## zincblende AlAs (F-43m), -3% uniaxial strain along [110]
LAK results
atomic volume: 23.1 Å3/atom
lab value: unstrained AlAs (F-43m): volume 22.67 Å³/atom (diffraction)

## KBrF (I4/mmm)
SevenNet-0 (machine-learned potential) results
atomic volume: 25.7 Å3/atom

## RhSn2 (I4/mcm)
r²SCAN results
atomic volume: 19.7 Å3/atom
lab value: volume 19.25 Å³/atom (diffraction)

## chalcopyrite AgFeSe2 (I-42d)
GGA-PBEsol results
atomic volume: 22.6 Å3/atom

## post-aragonite SrCO3
GGA-PBEsol results
atomic volume: 11.5 Å3/atom
lab value: SrCO3 (Pnma): volume 12.84 Å³/atom (diffraction)

## VW (Cmmm)
LDA results
atomic volume: 14.0 Å3/atom

## HfNi2Si2 (I4/mmm)
LDA results
atomic volume: 13.0 Å3/atom

## InAl4PAs4 (R3m)
PET-OMAD-S (machine-learned potential) results
atomic volume: 23.4 Å3/atom

## PtAg3 (Pm-3m), -1% biaxial strain in the (111) plane
mBEEF results
atomic volume: 16.3 Å3/atom

## ScIn2AlN4 (Cmmm), at 3 GPa
OFR2 results
atomic volume: 11.2 Å3/atom

## Ta10CoIr (C2/m)
PET-OMat-S (machine-learned potential) results
atomic volume: 17.2 Å3/atom

## Mg3Cu3S4Te2 (P3m1), at 2 GPa
r²SCAN results
atomic volume: 21.8 Å3/atom

## Hf2NbSn (P4/mmm)
PET-OMat-S (machine-learned potential) results
atomic volume: 21.0 Å3/atom

## KGaC (P63/mmc)
SevenNet-l3i5 (machine-learned potential) results
atomic volume: 18.1 Å3/atom

## Ca3GeS4 (Pmm2)
r²SCAN results
atomic volume: 22.7 Å3/atom

## NbCu (P2/m)
HISS results
atomic volume: 14.8 Å3/atom

## Zn3Hg3Se5Te (P3m1)
PET-OMAD-S (machine-learned potential) results
atomic volume: 26.3 Å3/atom

## ZrCu2Ni2Ga (Imm2), +0.5% biaxial strain in the (001) plane
GGA-PBEsol results
atomic volume: 13.1 Å3/atom

## ordered Al0.5In0.5Se2 (C2/m)
rVV10 results
atomic volume: 25.3 Å3/atom

## CrCu2Pd (P4/mmm)
r2SCAN+rVV10 results
atomic volume: 13.1 Å3/atom

## TiRu2RhAl2 (Cmmm), +1.2% uniaxial strain along [010]
r2SCAN+SOC results
atomic volume: 13.7 Å3/atom

## Al2S2Se (Imm2)
GGA-PBEsol results
atomic volume: 22.2 Å3/atom

## Zr2Ir3In2 (R-3m)
r²SCAN results
atomic volume: 19.1 Å3/atom

## In4As2NP (Cm), +2% uniaxial strain along [001]
HSE results
atomic volume: 24.2 Å3/atom